{"formula": "SnPd6Ta", "sg": "P4/mmm, no. 123", "xc": "HISS", "remark": "without LO-TO splitting", "ω_max(Γ) [cm^-1]": 220}
{"formula": "aluminium oxide (Al2O3)", "sg": "Pnma, no. 62", "xc": "r²SCAN", "lowest q = 0 optical phonon frequency ν_opt (minus sign if imaginary) [cm^-1]": -25.46, "average high-frequency dielectric constant": 2.784, "isotropically averaged refractive index n(λ → ∞)": 1.669, "observed": "Al2O3 (amorphous): electronic permittivity 3.2; Al2O3 (phase not stated): refractive index 1.76 (mean index)"}
{"formula": "Bi4AlIn3", "sg": "P-4m2, no. 115", "xc": "PBEsol", "ΔH_f [eV atom⁻¹]": 0.08}
{"formula": "Ge8SiC", "sg": "Imm2", "case": "-3.6% biaxial strain in the (001) plane", "xc": "r²SCAN", "longest C bond length in the first coordination shell [Å]": 2.137, "relative change in the (001) interplanar spacing [%]": 2.521}
{"formula": "hcp gold", "sg": "P6_3/mmc, no. 194", "case": "ε_[11-20] = -1%, uniaxial", "xc": "SevenNet-0 (machine-learned potential)", "V/N [Å³ per atom]": 18.1, "observed": "unstrained Au (P63/mmc): volume 17.77 Å³/atom (diffraction)"}
{"formula": "BaSnN2", "sg": "P4/nmm", "xc": "r²SCAN", "remark": "without LO-TO splitting", "ω_max(Γ) [cm^-1]": 645}
{"formula": "Ba2MgSeO6", "sg": "Fm-3m", "xc": "GW (G0W0 from r2SCAN)", "calculated energy band gap [eV]": 3.37}
{"formula": "ZnTiZr4", "sg": "P4/mmm, no. 123", "xc": "PBEsol", "in-plane ρλ product [10⁻¹⁶ Ω m²]": 9.498, "ρ_0 × λ (∥ c) [10⁻¹⁶ Ω m²]": 22.87, "isotropic Poisson ratio (VRH)": 0.358, "v_L (polycrystal) [km s⁻¹]": 4.674, "S-wave velocity of the polycrystalline material [km s⁻¹]": 2.198, "Debye temperature from elastic constants [K]": 271.8}
{"formula": "Au3LaGe", "sg": "Cm, no. 8", "xc": "PET-OMat-S (machine-learned potential)", "remark": "without LO-TO splitting", "ω_max(Γ) [cm^-1]": 204}
{"formula": "Cd4BeSSe4", "sg": "Imm2, no. 44", "xc": "r²SCAN", "remark": "doubtful", "ε_s": 11.0}
{"formula": "BaCaBeSb2", "sg": "Cmc21", "case": "+1.6% biaxial strain in the (100) plane", "xc": "PBEsol", "lowest q = 0 optical phonon frequency ν_opt (minus sign if imaginary) [cm^-1]": 53.42}
{"formula": "ZnBe2HgS2Se2", "sg": "Cmm2, no. 35", "xc": "MACE-MPA-0 (machine-learned potential)", "ΔH_f [eV atom⁻¹]": -0.62}
{"formula": "NiRu2W", "sg": "P4/mmm, no. 123", "xc": "LDA", "remark": "without LO-TO splitting", "ω_max(Γ) [cm^-1]": 236}
{"formula": "W5Ta", "sg": "Cmmm, no. 65", "xc": "PET-OMat-S (machine-learned potential)", "isotropic shear modulus μ (Hill approximation) [GPa]": 118.0, "aggregate Young's modulus Y (VRH) [GPa]": 309.9, "isotropic Poisson ratio (VRH)": 0.314, "v_L (polycrystal) [km s⁻¹]": 4.843, "S-wave velocity of the polycrystalline material [km s⁻¹]": 2.524, "Debye temperature from elastic constants [K]": 330.6}
{"formula": "Ga2B2As3Sb", "sg": "R3m", "case": "on the lattice of Ga2B2P3Sb", "xc": "PBEsol", "lowest q = 0 optical phonon frequency ν_opt (minus sign if imaginary) [cm^-1]": 39.51}
{"formula": "ScPbIO6", "sg": "P312", "xc": "HSE06", "lattice parameter along the a axis [Å]": 5.361, "c-axis length [Å]": 5.322, "density ρ [g/cm^3]": 5.955, "mean nearest-neighbor separation [Å]": 1.980}